Computed values

We ran DFT-LDA on Mg3SiGe2N6 (P31c) (remark: doubtful: it includes the strain energy of another functional's geometry) and found that its energy of formation is -0.84 eV/atom.

When Al2GaInO6 (R3) (+1% uniaxial strain along [0001]) is calculated with HSE06@PBE, the calculated smallest direct gap is 5.121 eV.

When wurtzite FH4N is calculated with DFT-LDA, the volume is 9.6 Å³/atom. In experiments on it, the volume is 10.17 Å³/atom (diffraction).

We ran DFT (PBE) on O6Pb2SnZr (Pmm2) (-0.5% biaxial strain in the (001) plane) and found that its lattice constant a is 4.128 Å, its lattice constant b is 8.206 Å, its lattice constant c is 4.264 Å, its density is 8.282 g/cm³, its mean distance to the nearest neighbour is 2.137 Å and its shortest distance from Zr to its first shell of neighbours is 1.974 Å.

When Al3As3Mn6Zr (P-6m2) is calculated with TPSS, the density of states within about 0.4 eV of the Fermi level is 0.564 states/eV per atom, the spin polarisation near the Fermi level is 7.31 % and the largest spin moment on one atom is 2.075 μB.

When GaP (R-3m) is calculated with r2SCAN meta-GGA, the volume is 20.3 Å³/atom. In experiments on GaP (F-43m), the volume is 20.24 Å³/atom (diffraction).

We ran r2SCAN meta-GGA on HgN2Si (P3m1) (+2.4% biaxial strain in the (11-20) plane) and found that its calculated band gap is 0.00 eV.

We ran SevenNet-0 (machine-learned potential) on Al2Li3Sb2 (C2/m) (remark: doubtful: it relaxed to a cell whose proportions differ from the given one's by over 8%; without LO-TO splitting) and found that its top optical phonon is 385 cm-1.

We ran revTPSS on a two-dimensional (2D) nanosheet of GeSe2Sn (+4% biaxial strain in its plane) and found that its hole mass (harmonic mean over directions) is 0.306 m_e.

When S2W (P63/mmc) (+2.4% uniaxial strain along [11-20], other dimensions held) is calculated with GW (G₀W₀@PBE) (remark: doubtful: the step to a band edge, which was taken from another method's bands, may not hold here), the calculated band gap is 1.31 eV. Experimentally, unstrained S2W (P63/mmc) has a band gap of 1.35 eV (indirect, bulk).

We ran DFT (PBEsol) on Cr3P2Ru3 (Pm) (-1% biaxial strain in the (010) plane) and found that its lattice constant a is 4.792 Å, its lattice constant b is 2.844 Å, its lattice constant c is 7.215 Å, its density is 8.801 g/cm³, its mean distance to the nearest neighbour is 2.317 Å and its shortest distance from Cr to its first shell of neighbours is 2.249 Å.

When MoO6Te (P4mm) is calculated with MACE-MPA-0 (machine-learned potential), the elastic constant C44 is 56.52 GPa, the Poisson's ratio (Hill average) is 0.250, the longitudinal speed of sound in a polycrystal is 7.586 km/s, the transverse speed of sound in a polycrystal is 4.382 km/s and the elastic Debye temperature is 597.8 K.

We ran DFT (PBEsol) on Li2HOCl (Pnma) and found that its energy of formation is -1.72 eV/atom.

We ran PET-OMat-S (machine-learned potential) on hcp Au (P63/mmc) (remark: without LO-TO splitting) and found that its top optical phonon is 135 cm-1.

When BeCdHgTe3 (P3m1) (-1.5% uniaxial strain along [1-100]) is calculated with MACE-MPA-0 (machine-learned potential), the energy relative to the unstrained cell is 0.866 meV/atom and the uniaxial stress, positive in tension is -0.577 GPa.

When HfWSi (Ima2) is calculated with DFT (PBEsol), the volume is 16.0 Å³/atom.